Calculated properties

Ni2In3 in #164 / DFT (r2SCAN) / E_form -0.2 eV atom⁻¹ [lab value: formation enthalpy = -103.6 kJ/mol (298.15 K, experimental value quoted from Schmid)]
Tl2Pb3Cl12 in #147 / r2SCAN+rVV10 / net magnetic moment μ 0.0 μB/atom
Cu on the Rh(100) seed (0.01 ML/s deposition at 300 K) / PBE hop and exchange barriers with kinetic Monte Carlo / atoms exchanged into the seed 0.0 %
zinc-blende CdTe in F-43m, (210) surface, another cut / DFT-PBE / surface energy per unit area 0.4 J/m2
LiCN(011) slab in #62 / r2SCAN+rVV10 / surface energy per unit area 0.2 J/m2
chalcopyrite MgSiAs2 in #122 / hybrid DFT (HSE06) / calculated VBM–CBM gap 1.8 eV [lab value: optical gap = 1.83 eV (at an unstated temperature)]
TlZnF3 in #221 / the study of doping limits (r2SCAN, against HSE06's band edges) / Fermi-level limit for hole doping, measured upward from the top of the valence band 0.26 eV / n-type dopability limit below the conduction-band minimum (CBM) 1.44 eV
In4As2PSb at a strain of +0.6% / DFT-PBEsol / energy above the parent binary compounds 27.5 meV atom⁻¹
Al displaced from its lattice site in Si / DFT-PBEsol / Frenkel pair formation energy 4.77 eV / relaxation volume of the defect pair -21.7 Å3
Ag on Pd(100), at 355 K and 15 ML/s / PBE hop and exchange barriers with kinetic Monte Carlo / atoms exchanged into the seed 0.0 %
Ge: germanium with 3 O added, structure 14b928 / PBEsol / energy change from the start 0.37 eV
NbN on nitride planes Al·Al·Al·Al·Al·Al·Al on GaN at +0% strain / PBE (remark: planes in order from the GaN) / sheet carrier density 14.2 10¹²/cm² / ⟨ΦB⟩ 1.49 eV / minimum nitride-plane buckling Δz_min 0.58 angstrom / 2DEG depth 13.1 angstrom / subband energy separation 0.328 eV
potarite (PdHg) in P4/mmm / DFT-PBE / atomic volume 18 Å^3/atom [lab value: volume = 16.95 Å³/atom (diffraction)]
PbSnO3 in #148 / r2SCAN+rVV10 / net magnetic moment μ 0.0 μB/atom
LaIn2 in Imma, (011) surface / r2SCAN+rVV10 / surface energy per unit area 0.9 J/m2
LuY2Pt in #33 / DFT (r2SCAN) / atomic volume 27 Å^3/atom